ZrTiN2 (No. 129) (SL with (m, n) = (4, 4)) was studied in DFT-PBE, where its density of states within about 0.4 eV of the Fermi level equals 0.389 states/eV per atom. YAl2N3 (P-3m1) was studied in DFT-PBEsol, where its density equals 4.980 g/cm³, its mean distance to the nearest neighbour equals 2.138 Å, its lattice constant a equals 3.081 Å, its lattice constant c equals 7.497 Å and its mean distance from Al to its 6 nearest neighbours equals 2.110 Å. Within DFT-PBEsol, Cd3STeSe (No. 25) (SL with (m, n) = (2, 2)) is found to have a density of 5.522 g/cm³, a mean distance to the nearest neighbour of 2.595 Å, a lattice constant a of 4.351 Å, a lattice constant b of 13.06 Å, a lattice constant c of 12.19 Å and a mean distance from Se to its 4 nearest neighbours of 2.651 Å. NaCl-type lithium bromide was studied in DFT-r2SCAN, where its calculated band gap equals 5.9 eV. In the lab, it shows a band gap of 7.6 eV. Within PBE+D3(BJ), MoVS2TeSe (P3m1) (2 + 2 superlattice) is found to have a magnetic moment of 0.1 μB/atom. Within SCAN, RuRhCo2 (No. 156) (remark: doubtful: it includes the strain energy of another functional's geometry) is found to have a formation energy of 0.1 eV/atom. Within AM05, ZrSnS3Te (No. 1) (SL with (m, n) = (3, 3)) (remark: doubtful: it includes the strain energy of another functional's geometry) is found to have a formation energy of -0.6 eV/atom. WSiC2 (No. 186) was studied in MACE-MPA-0 (machine-learned potential), where its shear modulus (Hill average) equals 99.12 GPa, its Young's modulus (Hill average) equals 253.5 GPa, its elastic constant C11 equals 331.2 GPa, its elastic constant C12 equals 92.54 GPa, its elastic constant C13 equals 128.6 GPa and its elastic constant C33 equals 362.8 GPa. Y2HfTiC8 (Pmmm) (2 + 2 superlattice) was studied in DFT-PBE, where its volume equals 10 Å³/atom. Within DFT-PBEsol, Sc2AlInN4 (No. 51) (SL with (m, n) = (2, 2)) (remark: doubtful) is found to have a hole mass (harmonic mean over directions) of 0.569 m_e. Within DFT-HSE06, a sheet of Zn2PBr (two layers, parallel, Br over Zn) is found to have a calculated smallest direct gap of 0.949 eV. Within HSEsol, a nanosheet of indium sulphide (parallel-stacked bilayer with S directly above non-interfacial S) is found to have a calculated smallest direct gap of 1.842 eV. Within DFT (LDA), In2GaAlAs4 (No. 25) is found to have a volume of 25 Å³/atom. Fe2MnCoPd2Ni2 (No. 47) (SL with (m, n) = (2, 2)) was studied in DFT-PBEsol, where its mean distance from Mn to its 12 nearest neighbours equals 2.580 Å. A nanosheet of indium monosulfide was studied in PBE+D3(BJ), where its lattice constant a equals 3.875 Å, its mean distance to the nearest neighbour equals 2.538 Å and its height between the outermost atoms equals 5.198 Å. Within PW91, paraelectric LN (remark: doubtful: it includes the strain energy of another functional's geometry) is found to have a formation energy of -2.5 eV/atom. Experiment gives LiNbO3 (rhombohedral, R3c) a formation enthalpy of -1342 kJ/mol, or -2.782 eV/atom (powder, 298 K, oxide melt solution calorimetry with thermochemical cycle).